At the PBEsol level, Mo6CoAg [Pm-3] (-0.8% biaxial strain in the (001) plane) shows a volume of 14.7 Å³/atom.

According to r2SCAN, Ta3WO8 [Cmmm] has a lattice constant a of 7.020 Å, a lattice constant b of 7.040 Å, a lattice constant c of 5.639 Å, a density of 10.18 g/cm³ and a mean distance to the nearest neighbour of 1.998 Å.

At the mBJ level, Mg2SnGeO6 [R3] shows a calculated smallest direct gap of 4.814 eV.

At the PBEsol level, Al4PAs2Sb [R3m] shows a volume of 23.8 Å³/atom.

According to MACE-MPA-0 (machine-learned potential), Zn6SeTe5 [P3m1] has a lowest optical phonon at the zone centre (negative if imaginary) of 25.80 cm⁻¹.

According to LDA, ZrTi7Si8 [Pmmm] has a formation energy of -0.62 eV/atom.

At the PBE+U level, Ba2CrFeO5 [Cc] shows a formation energy of -2.42 eV/atom.

At the LDA level, Mg4CdO5 [Immm] shows a lattice constant a of 3.006 Å, a lattice constant b of 4.307 Å, a lattice constant c of 15.22 Å, a density of 4.880 g/cm³ and a mean distance to the nearest neighbour of 2.078 Å.

At the PET-OMat-S (machine-learned potential) level, LiFePO4 [Pnma] (-3% equibiaxial strain in (001)) (remark: not the ground state) shows a volume of 10.3 Å³/atom. As measured, unstrained LiFePO4 (Pnma) has a volume of 10.41 Å³/atom (293 K, diffraction).

According to PBE0, CuAlTe2 [P3m1] (-1% equibiaxial strain in (0001)) has a calculated band gap of 0.77 eV. As measured, unstrained CuAlTe2 (I-42d) has a band gap of 2.06 eV (approximate).

At the revPBE level, Sn4Ge3Si5 [Cm] shows a density of states within about 0.4 eV of the Fermi level of 0.060 states/eV per atom.

At the HSE06+SOC level, PtOTe [P3m1] shows a calculated band gap of 0.00 eV.

According to PBEsol, LiAgCSe3 [Cc] has a volume of 20.6 Å³/atom.

At the PBE level, TaRuCoIn [P4mm] (remark: doubtful) shows a largest spin moment on one atom of 0.424 μB, a Drude plasma energy (along c) of 2.082 eV and a resistivity times mean free path, ρλ (along c) of 29.48 10⁻¹⁶ Ω m².

At the PBEsol level, Pb2ZrTiO6 [Pmm2] (-1.6% biaxial strain in the (001) plane) (remark: doubtful) shows a hole mass (harmonic mean over directions) of 0.498 m_e.

At the PBEsol level, TiNbSi4 [F222] (+1.5% biaxial strain in the (100) plane) shows a density of states within about 0.2 eV of the Fermi level of 0.279 states/eV per atom, an energy relative to the unstrained cell of 7.679 meV/atom and a mean in-plane stress, positive in tension of 5.839 GPa.